DFT-LDA predicts that a two-dimensional (2D) nanosheet of BiSb<sub>3</sub>Te<sub>6</sub> [Cm, no. 8] (2-layer stack) has a calculated band gap of 0.42 eV. In the lab, bulk BiSb3Te6 (alloy, R-3m) shows a band gap of 0.17 eV (FTIR absorption edge). GGA-PBEsol predicts that CdMgTe2 [I-42d] has a calculated band gap of 1.52 eV. HSE06 hybrid DFT predicts that a two-dimensional (2D) nanosheet of Sb<sub>3</sub>In<sub>2</sub>GaSe<sub>6</sub>Te<sub>3</sub> has a calculated band gap of 0.89 eV. HSE06@PBE gives the (11-20) surface of A-type Y2O3 [P-3m1] (5.5 Å film) a calculated band gap of 3.65 eV. Experimentally, bulk Y2O3 (Ia-3) has a band gap of 5.6 eV (approximate value). optB86b-vdW predicts that a (1 1 0)-oriented surface of SrCu<sub>2</sub>Sb<sub>2</sub> [P4/nmm, no. 129] (4.5 Å thick film) has a calculated band gap of 0.00 eV. In experiments on bulk SrCu2Sb2 (P4/nmm), the band gap is 0 eV (a metal, no gap). r2SCAN meta-GGA gives a (001)-oriented slab of WSi<sub>2</sub> (about 12 Å thick, with arsenic in place of the outermost silicon) a calculated band gap of 0.00 eV. LAK gives ordered Mg<sub>0.25</sub>Cd<sub>0.75</sub>Se<sub>0.5</sub>Te<sub>0.125</sub>S<sub>0.375</sub> [Cm, no. 8] a calculated band gap of 1.90 eV. GGA-PBEsol predicts that a (1 0 0)-oriented surface of Ca<sub>4</sub>AsSbO [I4mm, no. 107] (11.4 Å thick film) has a calculated band gap of 0.00 eV. GGA-PBEsol gives Cd<sub>8</sub>Zn<sub>4</sub>SeS<sub>7</sub>Te<sub>4</sub> [P1, no. 1] a calculated band gap of 0.68 eV. GGA-PBE gives GaAlO3 [R3c] a calculated band gap of 3.88 eV. Measurements on GaAlO3 (alloy, R-3c) find a band gap of 6.45 eV (film, XPS energy-loss onset). HSE06@PBE predicts that Ga2Te2S [Cc] has a calculated band gap of 1.46 eV. r2SCAN meta-GGA gives a (11-20)-oriented surface of HfSe [P-6m2, no. 187] (3.5 Å thick film) a calculated band gap of 0.00 eV. GGA-PBEsol gives a (1 1 0)-oriented surface of rock-salt PbSe [Fm-3m, no. 225] (6.5 Å thick film) a calculated band gap of 0.00 eV. In experiments on bulk PbSe (rocksalt, Fm-3m), the band gap is 0.26 eV (direct). DFT-LDA predicts that a (11-20)-oriented surface of KTiPBr [R3m, no. 160] (3.8 Å thick film) has a calculated band gap of 0.15 eV. HSE06@PBE predicts that a (1 1 0)-oriented surface of GaAs (6.0 Å thick film) has a calculated band gap of 0.88 eV. Measurements on bulk GaAs (zincblende, F-43m) find a band gap of 1.43 eV. HSEsol gives Sc3AlInN5 [P2/m] a calculated band gap of 1.98 eV. GGA-PBEsol gives a (0 0 1)-oriented surface of Ruddlesden-Popper Ba<sub>2</sub>SnO<sub>4</sub> (13.3 Å thick film) a calculated band gap of 2.48 eV. GGA-PBE predicts that a (1 1 0)-oriented surface of chalcopyrite CdSnAs<sub>2</sub> (6.5 Å thick film) has a calculated band gap of 0.28 eV. Experimentally, bulk CdSnAs2 (I-42d) has a band gap of 0.26 eV. rev-vdW-DF2 predicts that a two-dimensional (2D) nanosheet of W<sub>3</sub>S<sub>4</sub>Se<sub>2</sub> [Cm, no. 8] (2-layer stack) has a calculated band gap of 1.18 eV. HSE06 hybrid DFT predicts that Ga<sub>2</sub>AlSbAs<sub>2</sub> [P3m1, no. 156] has a calculated band gap of 0.65 eV. rev-vdW-DF2 gives MoSeTe [P3m1, no. 156] a calculated band gap of 0.15 eV. GGA-PBE gives the (11-20) surface of ScGaN2 [P3m1] (6.8 Å film) a calculated band gap of 1.94 eV. HSE06@PBE gives a (11-20)-oriented surface of GeSi<sub>2</sub> [P3m1, no. 156] (3.9 Å film with H-terminated surfaces) a calculated band gap of 2.84 eV. HSE06@PBE predicts that a (1 1 0)-oriented surface of LiI [Fm-3m, no. 225] (8.4 Å thick film) has a calculated band gap of 4.61 eV. Measurements on bulk LiI (rock salt, Fm-3m) find a band gap of 6.1 eV (mostly low-temperature values).